With PBEsol, we obtain for Ir3Ru3MoTa (#187) an elastic stiffness coefficient c<sub>33</sub> of 663.7 GPa, an elastic stiffness coefficient c<sub>44</sub> of 183.3 GPa, a ν<sub>H</sub> of 0.260, an isotropic aggregate V<sub>P</sub> of 5.969 km/s, a transverse sound velocity v<sub>t</sub> of the polycrystalline aggregate of 3.400 km/s and a Debye temperature Θ<sub>D</sub> from the average sound velocity of 464.4 K.
With HSE06, we obtain for MgCdSe<sub>2</sub> (magnesium cadmium selenide) (P-4m2, no. 115) ((001)-plane biaxial strain: -1.2%) a theoretical lowest direct band-gap energy E<sub>dir</sub> of 2.473 eV.
Calculations on Cd8S7Se (P3m1) with HSE12+SOC yield a theoretical E<sub>gap</sub> of 1.9 eV.
Calculations on ZrSn<sub>3</sub>S<sub>6</sub>Se<sub>2</sub> (R-3m, no. 166) with LDA (remark: doubtful: it includes the strain energy of another functional's geometry) yield a formation energy from the elements of -0.7 eV atom⁻¹.
With PBEsol, we obtain for Co2CeP2 (#139) a net magnetization of 0.2 Bohr magnetons per atom.
With LDA, we obtain for 3R delafossite YCuO<sub>2</sub> a V/N of 15 Å³/atom.
Calculations on intermetallic Hf<sub>5</sub>Cd (P4/mmm, no. 123) (uniaxial ε_[100] = +2%, ε<sub>⊥</sub> = 0) with r2SCAN yield an average DOS within approximately ±0.2 eV of the Fermi level of 1.090 states/eV per atom, an energy relative to the unstrained structure of 4.665 meV per atom and an axial stress under uniaxial loading (tensile positive) of 3.335 GPa.
With r2SCAN+D3(BJ), we obtain for W<sub>4</sub>S<sub>3</sub>Se<sub>5</sub> (P3m1, no. 156) (+2.4% biaxial strain parallel to (0001), zero out-of-plane strain) a lowest zone-centre optic mode frequency (negative when imaginary) of 14.56 cm^-1.
Calculations on Nb2WZn (P4/mmm) with r2SCAN (remark: without LO-TO splitting) yield a highest-frequency Γ mode without LO–TO splitting of 229 cm^-1.
Calculations on intermetallic Zn<sub>5</sub>Cu<sub>4</sub> (I4/mmm, no. 139) (under an applied pressure of 16 GPa) with HSEsol yield a theoretical E<sub>gap</sub> of 0.0 eV.
With HSE06, we obtain for eta-AuSn<sub>4</sub> (Ccce, no. 68) ((001)-plane biaxial strain: +1.6%) a V/N of 26 Å³/atom. Measurements on unstrained AuSn4 (Aea2) find a volume of 24.84 Å³/atom (diffraction).
Calculations on Mg3Cd2HgS6 (C2/m) with PBEsol yield an average distance from Hg to its 2 nearest neighbors of 2.310 Å and an average distance from Cd to its 2 nearest neighbors of 2.307 Å.
With SCAN, we obtain for In<sub>4</sub>AlN<sub>5</sub> (indium aluminum nitride) (R3m, no. 160) (uniaxial ε_[1-100] = -4.5%, ε<sub>⊥</sub> = 0) a theoretical E<sub>gap</sub> of 0.2 eV.
Calculations on PuCl<sub>3</sub> (plutonium chloride) (P6<sub>3</sub>/m, no. 176) ((0001)-plane biaxial strain: +3%) with PBEsol yield a largest single-site spin moment (m<sub>max</sub>) of 4.734 μ_B, an energy relative to the unstrained structure of 6.382 meV per atom and a direction-averaged in-plane stress σ<sub>ip</sub> (positive for tension) of 1.279 GPa.
With HSE06, we obtain for InGeSb (Cm, no. 8) (at the lattice parameters of InGeBi) an average DOS within approximately ±0.2 eV of the Fermi level of 0.488 states/eV per atom and a mean Fermi velocity ⟨v<sub>F</sub>⟩ of 9.509 10⁵ m/s.
Calculations on Heusler TiFe<sub>2</sub>Sn with vdW-DF3-opt2 yield a V/N of 13 Å³/atom. In the lab, TiFe2Sn (Fm-3m) shows a volume of 13.96 Å³/atom (diffraction).
Calculations on HfTe (I41md) with PBEsol yield a lowest zone-centre optic mode frequency (negative when imaginary) of 95.17 cm^-1.
With LDA, we obtain for InGa<sub>2</sub>BAs<sub>3</sub>P (Cm, no. 8) a V/N of 20 Å³/atom.
Calculations on CdHg4S2Se3 (R3m) with PET-OMAD-S (machine-learned potential) yield a V/N of 27 Å³/atom.
With OFR2, we obtain for SiTe<sub>2</sub> (I-42d, no. 122) a theoretical E<sub>gap</sub> of 1.0 eV.
With r2SCAN+SOC, we obtain for kesterite Cu<sub>2</sub>ZnSnS<sub>4</sub> a V/N of 20 Å³/atom. Experiment gives it a volume of 20.02 Å³/atom (293 K, diffraction).
With HSE06, we obtain for TaZr3C2N2 (P-6m2) a theoretical E<sub>gap</sub> of 0.0 eV.
With HSE06, we obtain for Cd<sub>3</sub>HgS<sub>4</sub> (cadmium mercury sulfide) (R3m, no. 160) a theoretical lowest direct band-gap energy E<sub>dir</sub> of 1.443 eV.
With MACE-MPA-0 (machine-learned potential), we obtain for YSc<sub>2</sub>InN<sub>4</sub> (yttrium scandium indium nitride) (P4/mmm, no. 123) a formation energy from the elements of -1.3 eV atom⁻¹.